monoclinic indium gallium aluminum antimonide InGa₂Al₃Sb₆ (space group C2, no. 5) was studied in r2SCAN, where its harmonic average of the effective mass of holes over crystal directions equals 0.112 m_0.
a monoclinic Al₄AsSb₃(0 1 0) slab (space group Cm, no. 8) (8.6 Å slab) was studied in HSE03, where its IP equals 5.3 eV.
Within PET-MAD-S 1.6+D3(BJ) (machine-learned potential), the (10-10) surface of 4H-SiC (space group P63mc) (5.3 Å film, hydrogen-capped) is found to have a surface energy γ relative to the bulk crystal and gas-phase H₂ of 0.282 J/m².
Within PBE, an ilmenite cadmium metastannate(0001) slab (space group R-3, no. 148) (20.0 Å slab) is found to have an EA of 4.9 eV.
Vac_Au⁰ (site 1 of 3) in tetragonal Ba-Ta-Au-Al compound BaTaAu₄Al₄ (space group P4mm, no. 99) (30-atom simulation cell) was studied in PBE, where its D(E) averaged from about 0.4 eV below to about 0.4 eV above EF equals 0.452 states/eV per atom.
a rhombohedral nickel germanide(11-20) slab (space group R-3m, no. 166) (8.4 Å slab) was studied in PBEsol, where its work function equals 4.7 eV.
Within SCAN, Cd2HgSTe2 (space group Imm2) (remark: doubtful: it includes the strain energy of another functional's geometry) is found to have a formation energy per atom of -0.4 eV per atom.
Within PBEsol, monoclinic Y₂SiGeO₇ (space group Cm, no. 8) is found to have a mass density of 4.373 g/cm³, an avg. NN distance rNN of 1.783 Å, a cell parameter a of 6.918 Å, a b of 9.044 Å, a cell length c of 4.845 Å and an angle β between the conventional lattice vectors a and c of 102.0 deg.
Within PBEsol0, trigonal cadmium zinc sulfide CdZn₃S₄ (space group P3m1, no. 156) is found to have a theoretical largest Eg near the Fermi energy of 3.209 eV and a theoretical electronic gap between occupied and empty levels of 3.209 eV. In experiments on Cd0.25Zn0.75S (alloy, P63mc), the band gap is 3.2 eV (film, optical absorption).
A (10-10) slab of Au-Cu-Sn compound AuCuSn₂ (film thickness ~7 Å) was studied in PBE, where its work function equals 4.1 eV.
Within HSE06@PBE, a two-dimensional crystal of rhombohedral indium gallium selenide InGaSe₂ (space group R3m, no. 160) (1L) is found to have a theoretical band gap of 2.3 eV.
Geᵢ⁰ in trigonal GeSi₃ (space group P3m1, no. 156) (36-atom cell, Ge-rich growth conditions) was studied in PBE, where its formation enthalpy equals 3.4 eV.
tetragonal niobium telluride Nb₅Te₄ (space group I4/m, no. 87) was studied in LDA, where its D(E) averaged from about 0.4 eV below to about 0.4 eV above EF equals 0.623 states/eV per atom.
Within PBEsol, monoclinic titanium zirconium niobium silicide Ti₂ZrNbSi₈ (space group Cm, no. 8) is found to have a cell parameter a of 7.114 Å, a b of 7.193 Å and a cell length c of 7.105 Å.
Within r2SCANh, a sheet of InCr3O4Cl4 (space group Pmm2) (2 layers) is found to have a largest on-site spin moment of 2.511 Bohr magnetons.
Within PBEsol, a monoclinic SnGe₃Te₄(0 1 0) slab (space group Cm, no. 8) (10.6 Å slab) is found to have an IP of 4.6 eV.